Formula & Symmetry & System & Method & Result & measured \\
\hline
RuCoNi & P3m1 & under biaxial strain of +1% in the (0001) plane & DFT-PBEsol & lattice constant a 2.582 Å; lattice constant c 6.077 Å; density 10.35 g/cm³; mean distance to the nearest neighbour 2.482 Å; shortest distance from Co to its first shell of neighbours 2.467 Å; longest distance from Co to its first shell of neighbours 2.582 Å & - \\
ordered W₀.₅Mo₀.₅S₂ & R3m & +3% uniaxial strain parallel to [1-100] & PBE+D3(BJ) & lattice constant a 3.221 Å; lattice constant c 35.84 Å; density 6.429 g/cm³; mean distance to the nearest neighbour 2.403 Å; shortest distance from Mo to its first shell of neighbours 2.399 Å; longest distance from Mo to its first shell of neighbours 2.425 Å & - \\
In2O3 & Pbca & - & DFT-PBE & lattice constant a 5.585 Å; lattice constant b 5.775 Å; lattice constant c 16.16 Å; density 7.077 g/cm³; mean distance to the nearest neighbour 2.154 Å; shortest distance from In to another atom 2.136 Å & In2O3 (D5_3, Ia-3): density = 7.179 g/cm³ \\
rammelsbergite (NiAs2) & Pnnm & +0.8% biaxial strain in the (001) plane & DFT-PBEsol & lattice constant a 4.772 Å; lattice constant b 5.806 Å; lattice constant c 3.505 Å; density 7.132 g/cm³; mean distance to the nearest neighbour 2.346 Å; shortest distance from Ni to its first shell of neighbours 2.346 Å & NiAs2 (Pnnm): a = 4.758, b = 5.795, c = 3.544 Å (on the paper's own axes); unstrained NiAs2 (rammelsbergite, Pnnm): density = 7.1 g/cm³ (specific gravity) \\
Cd₂HgS₂Se & P3m1 & under biaxial strain of +0.8% in the (0001) plane & DFT-PBE & lattice constant a 4.311 Å; lattice constant c 20.79 Å; density 5.642 g/cm³; mean distance to the nearest neighbour 2.613 Å; shortest distance from Cd to its first shell of neighbours 2.580 Å; longest distance from Cd to its first shell of neighbours 2.695 Å & - \\
PtPdSe₄ & P2₁/c & +2% uniaxial strain parallel to [001] & rev-vdW-DF2 & lattice constant a 7.605 Å; lattice constant b 5.797 Å; lattice constant c 6.033 Å; density 7.711 g/cm³; mean distance to the nearest neighbour 2.457 Å; shortest distance from Pt to its first shell of neighbours 2.471 Å & - \\
NbRuCo₂ & Pmm2 & +0.5% uniaxial strain parallel to [100] & DFT-PBEsol & lattice constant a 3.703 Å; lattice constant b 3.678 Å; lattice constant c 11.01 Å; density 10.36 g/cm³; mean distance to the nearest neighbour 2.574 Å; shortest distance from Nb to its first shell of neighbours 2.535 Å & - \\
Cs₂ScTlCl₆ & Fm-3m & - & DFT-PBEsol & lattice constant a 10.93 Å; density 3.700 g/cm³; mean distance to the nearest neighbour 2.803 Å; shortest distance from Sc to its first shell of neighbours 2.470 Å; longest distance from Sc to its first shell of neighbours 2.470 Å & - \\
HfWN₂ & P-6 & - & DFT-PBE & lattice constant a 5.253 Å; lattice constant c 5.856 Å; density 13.89 g/cm³; mean distance to the nearest neighbour 2.101 Å & - \\
ZnSnPAs & Pmm2 & - & DFT-PBE & lattice constant a 4.124 Å; lattice constant b 4.131 Å; lattice constant c 5.802 Å; density 4.872 g/cm³; mean distance to the nearest neighbour 2.468 Å; shortest distance from As to its first shell of neighbours 2.480 Å & - \\
Heusler LuCu₂In & - & pressure: 5 GPa & DFT-PBE & lattice constant a 6.465 Å; density 10.25 g/cm³; mean distance to the nearest neighbour 2.799 Å; shortest distance from In to its first shell of neighbours 2.799 Å; longest distance from In to its first shell of neighbours 2.799 Å; change in volume -4.827 % & LuCu2In (Fm-3m) at ambient pressure: a = 6.509 Å (diffraction) \\
CuAlCr₄S₈ & F-43m & - & DFT-PBEsol & lattice constant a 9.828 Å; density 3.884 g/cm³; mean distance to the nearest neighbour 2.293 Å; shortest distance from Al to its first shell of neighbours 2.277 Å; longest distance from Al to its first shell of neighbours 2.277 Å & a = 9.903 Å (cubic breathing pyrochlore (A-site ordered spinel), 25 K, powder XRD) \\
alpha-CaF₂ & - & - & DFT-r2SCAN & lattice constant a 5.439 Å; density 3.223 g/cm³; mean distance to the nearest neighbour 2.355 Å & a = 5.463 Å, density = 3.2 g/cm³ (fluorite, colorless) \\
MgCd₄ZnTe₆ & Cm & under biaxial strain of -0.5% in the (001) plane & DFT-r2SCAN & lattice constant a 15.08 Å; lattice constant b 4.553 Å; lattice constant c 13.01 Å; density 5.362 g/cm³; mean distance to the nearest neighbour 2.763 Å; shortest distance from Zn to its first shell of neighbours 2.652 Å & - \\
cubic HfO₂ & - & - & DFT-PBEsol & lattice constant a 5.044 Å; density 10.90 g/cm³; mean distance to the nearest neighbour 2.184 Å & a = 5.115 Å (diffraction), density = 10.3 g/cm³ (fluorite, high-temperature phase) \\
orthorhombic ZnSiN₂ & - & - & DFT-r2SCAN & lattice constant a 5.237 Å; lattice constant b 6.258 Å; lattice constant c 5.025 Å; density 4.900 g/cm³; mean distance to the nearest neighbour 1.813 Å; shortest distance from Zn to its first shell of neighbours 2.032 Å & a = 5.246, b = 6.28, c = 5.022 Å (powder XRD, on the paper's own axes) \\